First-principles data

Calculations on K substituting for Ag (3-fold site) in Ag2VAsO6 (space group P-1) (1 in 8) with HSE06 yield a calculated largest spacing between adjacent energy levels near the Fermi level of 2.664 eV and a calculated gap between the highest occupied and lowest unoccupied levels of 2.664 eV.
With HSE06, we obtain for Rb4I4Cl23F (space group Cm) (remark: doubtful: the cell may not be fully relaxed) a calculated largest spacing between adjacent energy levels near the Fermi level of 2.499 eV and a calculated gap between the highest occupied and lowest unoccupied levels of 2.499 eV.
With DD-r2SCANH, we obtain for a substitutional bismuth impurity at the lead site (Bi(Pb)) (site 1 of 2) in Pb3O4 (space group Pbam) (1 out of 12) (remark: doubtful: a hybrid seldom loses a moment, so this one has probably kept a false state from its start) a calculated largest spacing between adjacent energy levels near the Fermi level of 0.870 eV, a calculated gap between the highest occupied and lowest unoccupied levels of 0.000 eV, a total spin moment m_s of the cell of 0.000 Bohr magnetons and a largest single-site spin moment (m_max) of 0.000 Bohr magnetons. As measured, undoped Pb3O4 (P42/mbc) has a band gap of 2.1 eV (powder, optical).
With GGA-PBEsol, we obtain for a neutral native ruthenium interstitial (Ru(i)) in K4RuN6O12 (space group R-3) (supercell of 46 atoms) a calculated largest spacing between adjacent energy levels near the Fermi level of 1.093 eV and a calculated gap between the highest occupied and lowest unoccupied levels of 1.093 eV.
Calculations on In2GaAs2Sb (space group Pmm2) with HSE06 (remark: doubtful: the cell isn't fully relaxed) yield a calculated largest spacing between adjacent energy levels near the Fermi level of 0.242 eV and a calculated gap between the highest occupied and lowest unoccupied levels of 0.242 eV.
Calculations on the neutral sodium vacancy (V(Na)) in NaSO2Br (space group P21/m) (supercell of 30 atoms) with LDA yield a calculated largest spacing between adjacent energy levels near the Fermi level of 1.816 eV and a calculated gap between the highest occupied and lowest unoccupied levels of 0.000 eV.
Calculations on Zn3S2Te (space group Imm2) with vdW-DF2 yield a calculated largest spacing between adjacent energy levels near the Fermi level of 1.234 eV and a calculated gap between the highest occupied and lowest unoccupied levels of 1.234 eV.
Calculations on the neutral aluminum vacancy (V(Al)) (site 6 of 7) in ordered Ga0.125Al0.875P0.5As0.5 (space group P1) (supercell of 32 atoms) with LDA (remark: doubtful: the moment doesn't fit the electron count, so bands are partly filled on this k-mesh) yield a calculated largest spacing between adjacent energy levels near the Fermi level of 0.903 eV and a calculated gap between the highest occupied and lowest unoccupied levels of 0.000 eV.
Calculations on neutral antisite strontium on the calcium sublattice (Sr(Ca)) in ordered Sr0.5Ca0.5TiO3 (space group I-42m) (supercell of 40 atoms) with GGA-PBEsol yield a calculated largest spacing between adjacent energy levels near the Fermi level of 2.177 eV and a calculated gap between the highest occupied and lowest unoccupied levels of 2.177 eV.
Calculations on a substitutional yttrium impurity at the scandium site (Y(Sc)) in Sc2Mn2O7 (space group Fd-3m) (1 out of 8) with HISS yield a calculated largest spacing between adjacent energy levels near the Fermi level of 3.425 eV, a calculated gap between the highest occupied and lowest unoccupied levels of 3.425 eV, a total spin moment m_s of the cell of 24 Bohr magnetons and a largest single-site spin moment (m_max) of 2.820 Bohr magnetons.
Calculations on a substitutional lead impurity at the indium site (Pb(In)) in AgInTe2 (space group Pna21) (1 out of 8) with AM05 yield a calculated largest spacing between adjacent energy levels near the Fermi level of 0.292 eV and a calculated gap between the highest occupied and lowest unoccupied levels of 0.000 eV. Experiment gives undoped AgInTe2 (chalcopyrite, I-42d) a band gap of 0.97 eV (300 K).
With r2SCAN-L, we obtain for a neutral Cu interstitial in Ga2PbBr6 (space group R3) (36-atom cell) a calculated largest spacing between adjacent energy levels near the Fermi level of 1.700 eV and a calculated gap between the highest occupied and lowest unoccupied levels of 0.000 eV.
With HSE06+D3(BJ), we obtain for a substitutional oxygen impurity at the selenium site (O(Se)) in skippenite (Bi2Se2Te) (1 out of 14) a calculated largest spacing between adjacent energy levels near the Fermi level of 1.297 eV and a calculated gap between the highest occupied and lowest unoccupied levels of 1.297 eV. Measurements on undoped Bi2Se2Te (alloy, R-3m) find a band gap of 0.25 eV (ARPES at 10-80 K).
Calculations on BaSn2O3 (space group C2) with HSE06 yield a calculated largest spacing between adjacent energy levels near the Fermi level of 2.427 eV and a calculated gap between the highest occupied and lowest unoccupied levels of 2.427 eV.
With DSH, we obtain for a neutral native selenium interstitial (Se(i)) in Na2CdSiSe4 (space group I-42m) (supercell of 32 atoms) a calculated largest spacing between adjacent energy levels near the Fermi level of 3.094 eV and a calculated gap between the highest occupied and lowest unoccupied levels of 3.094 eV.
With ωB97X, we obtain for Sn3PtS6Se2 (space group P3m1) a calculated largest spacing between adjacent energy levels near the Fermi level of 5.508 eV and a calculated gap between the highest occupied and lowest unoccupied levels of 5.508 eV.
Calculations on the neutral selenium vacancy (V(Se)) (site 4 of 5) in ordered GaSe0.625S0.375 (space group P3m1) (supercell of 48 atoms) with HSE06+D3(BJ) yield a calculated largest spacing between adjacent energy levels near the Fermi level of 1.121 eV and a calculated gap between the highest occupied and lowest unoccupied levels of 1.121 eV.
With HSE06, we obtain for Cd4Hg3S6Se (space group R3m) a calculated largest spacing between adjacent energy levels near the Fermi level of 0.681 eV and a calculated gap between the highest occupied and lowest unoccupied levels of 0.681 eV.
Calculations on Cl substituting for F in LiOsF6 (space group R-3) (16.7% Cl) with HSE06 yield a calculated largest spacing between adjacent energy levels near the Fermi level of 2.914 eV, a calculated gap between the highest occupied and lowest unoccupied levels of 2.914 eV, a total spin moment m_s of the cell of 3 Bohr magnetons and a largest single-site spin moment (m_max) of 1.683 Bohr magnetons.
With HSE06, we obtain for a neutral native magnesium interstitial (Mg(i)) in RbMg4Bi3 (space group P4/mmm) (supercell of 32 atoms) a calculated largest spacing between adjacent energy levels near the Fermi level of 0.407 eV and a calculated gap between the highest occupied and lowest unoccupied levels of 0.000 eV.
With HSE06, we obtain for a substitutional barium impurity at the rubidium site (Ba(Rb)) in Rb2LiInF6 (space group Fm-3m) (1 out of 8) (remark: doubtful: the moment doesn't fit the electron count, so bands are partly filled on this k-mesh) a calculated largest spacing between adjacent energy levels near the Fermi level of 7.166 eV, a calculated gap between the highest occupied and lowest unoccupied levels of 0.000 eV, a total spin moment m_s of the cell of 0.750 Bohr magnetons and a largest single-site spin moment (m_max) of 0.076 Bohr magnetons.
With r²SCAN, we obtain for a neutral native aluminum interstitial (Al(i)) in ordered In0.5Al0.5P0.25As0.75 (space group Amm2) (supercell of 32 atoms) a calculated largest spacing between adjacent energy levels near the Fermi level of 0.390 eV and a calculated gap between the highest occupied and lowest unoccupied levels of 0.000 eV.
Calculations on ordered Pb3CdSe0.5Te3.5 (space group Pm) with GGA-PBEsol yield a calculated largest spacing between adjacent energy levels near the Fermi level of 0.413 eV and a calculated gap between the highest occupied and lowest unoccupied levels of 0.413 eV.
With HSE06, we obtain for neutral interstitial hydrogen (H(i)) in hexagonal La2O3 (supercell of 30 atoms) a calculated largest spacing between adjacent energy levels near the Fermi level of 4.739 eV and a calculated gap between the highest occupied and lowest unoccupied levels of 0.000 eV. In experiments on undoped La2O3 (P-3m1), the band gap is 6.0 eV (approximate).
Calculations on Cu substituting for Ni in Li2NiO3 (space group C2/m) (1 in 8) with RS-DDH yield a calculated largest spacing between adjacent energy levels near the Fermi level of 1.672 eV, a calculated gap between the highest occupied and lowest unoccupied levels of 1.672 eV, a total spin moment m_s of the cell of 1 Bohr magnetons and a largest single-site spin moment (m_max) of 0.472 Bohr magnetons.
Calculations on a substitutional tellurium impurity at the phosphorus site (Te(P)) in BaMg2P2 (space group I4/mmm) (1 out of 18) with r2SCAN+D3(BJ)-ATM yield a calculated largest spacing between adjacent energy levels near the Fermi level of 1.074 eV and a calculated gap between the highest occupied and lowest unoccupied levels of 0.000 eV.
With HSE06, we obtain for Li4SeO5 (space group C2/c) a calculated largest spacing between adjacent energy levels near the Fermi level of 4.752 eV and a calculated gap between the highest occupied and lowest unoccupied levels of 4.752 eV.
With N12, we obtain for a substitutional lead impurity at the bismuth site (Pb(Bi)) (next to 6 Te) in Bi2Sb4Se3Te6 (space group P3m1) (1 out of 6) a calculated largest spacing between adjacent energy levels near the Fermi level of 0.277 eV and a calculated gap between the highest occupied and lowest unoccupied levels of 0.000 eV.
Calculations on Ta2Sn3SSe9 (space group P1) with HISS yield a calculated largest spacing between adjacent energy levels near the Fermi level of 0.493 eV and a calculated gap between the highest occupied and lowest unoccupied levels of 0.493 eV.
Calculations on MgGaAlSe2Te2 (space group P1) with DD-r2SCANH yield a calculated largest spacing between adjacent energy levels near the Fermi level of 3.011 eV and a calculated gap between the highest occupied and lowest unoccupied levels of 3.011 eV.
With HSE06, we obtain for Mg2Zn4SSe5 (space group P3m1) a calculated largest spacing between adjacent energy levels near the Fermi level of 2.670 eV and a calculated gap between the highest occupied and lowest unoccupied levels of 2.670 eV.
Calculations on Ba2TiSnO6 (space group Fm-3m) with HSE03 yield a calculated largest spacing between adjacent energy levels near the Fermi level of 4.317 eV and a calculated gap between the highest occupied and lowest unoccupied levels of 4.317 eV.